Simulation summary

compound, symmetry, case, theory, remark, result, measured
ZrSn4S2Se8, P3m1, -, r2SCAN50, -, computed largest eigenvalue gap in the neighborhood of the Fermi level 3.304 eV; computed HOMO-LUMO gap 3.304 eV, -
Mg2Cd3Zn3S8, No. 6, "neutral v_{Cd} (site 2 of 3), 32 atoms per supercell", DFT (r2SCAN), -, computed largest eigenvalue gap in the neighborhood of the Fermi level 2.358 eV; computed HOMO-LUMO gap 0.000 eV, -
ordered In0.25Ga0.75Sb, No. 25, "As_{Sb} (next to 4 Ga), 1-in-16 replacement", hybrid DFT (HSE06), -, computed largest eigenvalue gap in the neighborhood of the Fermi level 0.432 eV; computed HOMO-LUMO gap 0.432 eV, "undoped In0.25Ga0.75Sb (alloy, F-43m): band gap 0.5 eV (polycrystal, 300 K, electrical and optical)"
tetragonal SiS2, I-42d, "Fe substituting for Si, 6.25% Fe", hybrid DFT (HSE06), -, computed largest eigenvalue gap in the neighborhood of the Fermi level 1.462 eV; computed HOMO-LUMO gap 0.843 eV; M_tot per cell 4 μ_B; largest on-site spin moment 3.531 μ_B, -
CrPO4F, C2/c, -, hybrid DFT (HSE06), doubtful, computed largest eigenvalue gap in the neighborhood of the Fermi level 1.308 eV, -
BeCd4Te5, No. 44, "neutral v_{Te} (next to 2 Be and 2 Cd), 30 atoms per supercell", DFT (r2SCAN), -, computed largest eigenvalue gap in the neighborhood of the Fermi level 1.622 eV; computed HOMO-LUMO gap 1.622 eV, -
Ba4SeTe3, Pmmm, "As substituting for Te (site 2 of 2), 1 in 12", r2SCANh, -, computed largest eigenvalue gap in the neighborhood of the Fermi level 1.117 eV; computed HOMO-LUMO gap 0.957 eV; M_tot per cell 1 μ_B; largest on-site spin moment 0.667 μ_B, -
HfTe5 (hafnium pentatelluride), -, "neutral Hf_{Te} (site 5 of 5) in a sheet, 30 atoms per supercell", HISS, doubtful: a label or description may not fit the structure that was computed, computed largest eigenvalue gap in the neighborhood of the Fermi level 1.282 eV; computed HOMO-LUMO gap 1.282 eV, -
open-framework silicon (Si24), -, -, HISS, -, computed largest eigenvalue gap in the neighborhood of the Fermi level 1.277 eV; computed HOMO-LUMO gap 1.277 eV, "band gap 1.3 eV (orthorhombic o-Si24 (CAS zeolite type), quasidirect, approximate)"
wurtzite zinc(II) selenide, No. 186, "Te_{Se}, 1-in-18 replacement", hybrid DFT (HSE06), -, computed largest eigenvalue gap in the neighborhood of the Fermi level 2.297 eV; computed HOMO-LUMO gap 2.297 eV, "undoped ZnSe (wurtzite, P63mc): band gap 2.8 eV (300 K, direct)"
ZrSn3S4Se4, Cm, "Al substituting for Sn (next to 2 S and 4 Se), 1 in 6", r2SCAN+rVV10, -, computed largest eigenvalue gap in the neighborhood of the Fermi level 0.273 eV; computed HOMO-LUMO gap 0.000 eV, -
Ca6PtO8, No. 225, "neutral Li_{i}, 30 atoms per supercell", DFT (r2SCAN), -, computed largest eigenvalue gap in the neighborhood of the Fermi level 1.220 eV; computed HOMO-LUMO gap 0.652 eV, -
MgC2 (magnesium acetylide), No. 136, "Ru_{Mg}, Ru doping level: 6.25%", hybrid DFT (HSE06), -, computed largest eigenvalue gap in the neighborhood of the Fermi level 2.893 eV; computed HOMO-LUMO gap 2.893 eV, -
CaAl2B2O7, No. 155, "Zn_{Al}, 1-in-8 replacement", DFT (PBEsol), -, computed largest eigenvalue gap in the neighborhood of the Fermi level 4.580 eV; computed HOMO-LUMO gap 0.000 eV, -
Sr3V2O8, R-3m, -, vdW-DF-cx, -, computed largest eigenvalue gap in the neighborhood of the Fermi level 3.699 eV; computed HOMO-LUMO gap 3.699 eV, "band gap 3.45 eV (powder, 295 K, UV-visible diffuse reflectance)"
Cd2Hg4Se3Te3, No. 8, -, hybrid DFT (HSE06), -, computed largest eigenvalue gap in the neighborhood of the Fermi level 0.259 eV; computed HOMO-LUMO gap 0.259 eV, -
YSc2AlN4, No. 166, -, CAM-B3LYP, -, computed largest eigenvalue gap in the neighborhood of the Fermi level 4.008 eV; computed HOMO-LUMO gap 4.008 eV, -
NiBF5, C2/c, -, RS-DDH, not the ground state, computed largest eigenvalue gap in the neighborhood of the Fermi level 8.240 eV; computed HOMO-LUMO gap 8.240 eV; largest on-site spin moment 1.815 μ_B, -
BaHfSe3, Cmcm, "neutral H interstitial, 30-atom cell", hybrid DFT (HSE06), -, computed largest eigenvalue gap in the neighborhood of the Fermi level 0.974 eV; computed HOMO-LUMO gap 0.000 eV, -
CdSnGe2O7, No. 74, -, BLYP, -, computed largest eigenvalue gap in the neighborhood of the Fermi level 0.999 eV; computed HOMO-LUMO gap 0.999 eV, -
WAlO4, No. 12, "Na_{Al}, 1-in-6 replacement", LAK, -, computed largest eigenvalue gap in the neighborhood of the Fermi level 1.952 eV; computed HOMO-LUMO gap 1.952 eV, -
Sr3Al2P4, C2/c, "As substituting for P (site 1 of 2), 1 in 16", DFT (r2SCAN), -, computed largest eigenvalue gap in the neighborhood of the Fermi level 1.638 eV; computed HOMO-LUMO gap 1.638 eV, -
Sc4InAlN6, No. 10, "Ga_{Al}, 1-in-4 replacement", DFT (r2SCAN), -, computed largest eigenvalue gap in the neighborhood of the Fermi level 1.261 eV; computed HOMO-LUMO gap 1.261 eV, -
Ge2Si5, No. 119, -, hybrid DFT (HSE06), -, computed largest eigenvalue gap in the neighborhood of the Fermi level 0.985 eV; computed HOMO-LUMO gap 0.985 eV, -
Zn2Cr3AlSe8, No. 166, "neutral v_{Zn}, 28 atoms per supercell", hybrid DFT (HSE06), "doubtful: the moment doesn't fit the electron count, so bands are partly filled on this k-mesh", computed largest eigenvalue gap in the neighborhood of the Fermi level 1.025 eV; computed HOMO-LUMO gap 0.000 eV; M_tot per cell 16.25 μ_B; largest on-site spin moment 3.175 μ_B, -
Zr3GeO8, No. 121, -, revTPSS, -, computed largest eigenvalue gap in the neighborhood of the Fermi level 4.186 eV; computed HOMO-LUMO gap 4.186 eV, -
BaCa2ZnSe4, Cmcm, "neutral Se vacancy (next to 4 Ca), 32-atom cell", EV93, "doubtful: the moment doesn't fit the electron count, so bands are partly filled on this k-mesh", computed largest eigenvalue gap in the neighborhood of the Fermi level 1.205 eV; computed HOMO-LUMO gap 0.000 eV, -
YVO4 (yttrium orthovanadate), No. 141, "Lu_{Y}, 1-in-6 replacement", r2SCAN+rVV10, -, computed largest eigenvalue gap in the neighborhood of the Fermi level 3.377 eV; computed HOMO-LUMO gap 3.377 eV, undoped YVO4 (I41/amd): band gap 3.8 eV
Cu3PSe4 (copper selenophosphate), No. 121, -, HISS, -, computed largest eigenvalue gap in the neighborhood of the Fermi level 1.862 eV; computed HOMO-LUMO gap 1.862 eV, Cu3PSe4 (Pmn21): band gap 1.35 eV (optical band gap)
ZrSSe, No. 31, "neutral v_{Se} (site 2 of 2), 24 atoms per supercell", DFT-LDA, "doubtful: the moment doesn't fit the electron count, so bands are partly filled on this k-mesh", computed largest eigenvalue gap in the neighborhood of the Fermi level 0.275 eV; computed HOMO-LUMO gap 0.000 eV, "ZrSSe (P-3m1): band gap 1.46 eV (single crystal, n-type, approximate)"
AgC4N3, Ima2, "Pb substituting for Ag, 1 in 4", LC-ωPBE, doubtful, computed largest eigenvalue gap in the neighborhood of the Fermi level 6.056 eV, -
CsPb2Cl5, No. 71, "neutral v_{Cs}, 32 atoms per supercell", MS2, -, computed largest eigenvalue gap in the neighborhood of the Fermi level 3.602 eV; computed HOMO-LUMO gap 0.000 eV, "undoped CsPb2Cl5 (I4/mcm): optical gap 4.46 eV (powder, diffuse reflectance onset)"